2H-chromium diselenide, (0001) plane strained biaxially by +1%
functional: DFT (LDA)
total energy per atom referenced to zero strain: 2.423 meV/atom
average in-plane stress (σ<sub>xx</sub> + σ<sub>yy</sub>)/2 (tensile > 0): 2.190 GPa

WMoO6 (Pm), +2% biaxial strain in the (001) plane
functional: rev-vdW-DF2
average volume per atom: 12.9 Å^3/atom

GaIn<sub>3</sub>Se<sub>6</sub> (R3, rhombohedral)
functional: DFT-PBE
density: 5.772 g/cm3
mean nearest-neighbor separation: 2.665 Å
lattice parameter a: 6.904 Å
c-axis length: 18.57 Å
mean Se-site bond distance (CN = 4): 2.764 Å
experiment: Ga0.5In1.5Se3 (alloy, β-In2Se3 type): density 5.42 g/cm³ (X-ray density)

Co<sub>11</sub>Ti<sub>5</sub> (P4mm, tetragonal), (100) plane strained biaxially by +0.8%
functional: MEAM (force field)
average volume per atom: 12.0 Å^3/atom

thulium nickel borocarbide (I4/mmm, tetragonal), [001], [100] shear strain component = +3%
functional: DFT-PBE
mean nearest-neighbor separation: 1.852 Å
distance from nickel to the closest atom in its first coordination shell: 2.077 Å
d<sub>max</sub> from Ni to its first coordination shell: 2.096 Å

Co3Fe (Pm-3m)
functional: DFT-PBE
lattice parameter a: 3.542 Å
density: 8.694 g/cm3
mean nearest-neighbor separation: 2.505 Å

GeSi<sub>4</sub> (R3m, rhombohedral)
functional: DFT-PBE
calculated band gap: 0.65 eV
experiment: Si0.8Ge0.2 (alloy, amorphous): optical gap 1.62 eV (film, hydrogenated (a-Si1-xGex:H), glow discharge)

Zr<sub>2</sub>Hf<sub>3</sub>O<sub>10</sub> (I4/mmm, tetragonal), (001) plane strained biaxially by +3%
functional: DFT-r2SCAN
strain perpendicular to the (001) plane: -0.958 %

FeCoNi (I4mm)
functional: PET-OMat-S (machine-learned potential)
lowest ω<sub>opt</sub>(Γ) (< 0 if imaginary): 146.3 cm⁻¹

TiCdPr<sub>2</sub>O<sub>6</sub> (Fm-3m, cubic)
functional: PET-OMat-S (machine-learned potential)
remark: without LO-TO splitting
maximum zone-center phonon frequency (no LO-TO splitting): 814 cm⁻¹

TlKCl<sub>2</sub> (P-3m1, trigonal)
functional: PBE0
calculated direct gap E<sub>g</sub>,dir: 5.421 eV

HgMgO<sub>2</sub> (Cm, monoclinic)
functional: DFT-PBE
average volume per atom: 15.0 Å^3/atom

Ge<sub>3</sub>C (P2<sub>1</sub>/m, monoclinic)
functional: MS2
remark: doubtful: it includes the strain energy of another functional's geometry
E<sub>f</sub>: 0.84 eV per atom

HfSiC<sub>2</sub> (P3m1, trigonal)
functional: DFT-r2SCAN
directionally averaged hole effective mass (harmonic mean): 0.909 m_e
isotropic shear modulus μ (Hill approximation): 57.24 GPa
Young's modulus (Voigt–Reuss–Hill average): 154.8 GPa
elastic constant C<sub>11</sub>: 303.8 GPa
elastic constant C<sub>12</sub>: 97.73 GPa

NiAuO<sub>2</sub> (P-4m2, tetragonal), +2.4% uniaxial strain parallel to [110]
functional: DFT-PBEsol
average volume per atom: 11.8 Å^3/atom

Cl$_{5}$Cs$_{3}$Zn (I4/mcm, tetragonal)
functional: revPBE
calculated direct gap E<sub>g</sub>,dir: 4.734 eV

BNT (C2/m, monoclinic)
functional: DFT-r2SCAN
E<sub>f</sub>: -2.62 eV per atom

ditantalum pentoxide (Pmmn, orthorhombic), +2% (100) biaxial strain, out-of-plane dimension fixed
functional: PET-MAD-S 1.6 (machine-learned potential)
total energy per atom referenced to zero strain: 14.52 meV/atom
average in-plane stress (σ<sub>xx</sub> + σ<sub>yy</sub>)/2 (tensile > 0): 7.875 GPa

LaKO<sub>2</sub> (R-3m, rhombohedral), (10-10) plane strained biaxially by +2.4%
functional: DFT-PBEsol
directionally averaged hole effective mass (harmonic mean): 1.611 m_e

GaInZn<sub>2</sub>O<sub>5</sub> (P6<sub>3</sub>/mmc, hexagonal), (0001) plane strained biaxially by +3%
functional: DFT-PBE
effective mass of electrons: 0.17 m_e
experiment: unstrained GaInZn2O5 (P63/mmc): electron mass 0.2 m_e (Seebeck coefficient against carrier density)

B2 RuSc (Pm-3m, cubic), at 2 gigapascals
functional: DFT-PBEsol
average volume per atom: 15.7 Å^3/atom
experiment: RuSc (Pm-3m) at ambient pressure: volume 16.43 Å³/atom (diffraction)

GaAlO3 (R3)
functional: LAK
remark: doubtful: it includes the strain energy of another functional's geometry
E<sub>f</sub>: -2.67 eV per atom

TaVC2 (P4/mmm)
functional: DFT-PBE
elastic constant C<sub>13</sub>: 118.0 GPa
elastic constant C<sub>33</sub>: 685.8 GPa
elastic constant C<sub>44</sub>: 179.8 GPa
Poisson's ratio from the Hill-averaged bulk and shear moduli: 0.218
polycrystalline longitudinal sound velocity: 7.580 km s⁻¹
transverse elastic wave velocity in the polycrystal: 4.552 km s⁻¹

Mo<sub>2</sub>W<sub>3</sub>HfN<sub>6</sub> (C2/m, monoclinic), (001) plane strained biaxially by -2.4%
functional: DFT-PBE
lattice parameter a: 14.58 Å
unit cell dimension b: 2.828 Å
c-axis length: 5.863 Å
density: 13.82 g/cm3
mean nearest-neighbor separation: 2.166 Å
distance from molybdenum to the closest atom in its first coordination shell: 2.155 Å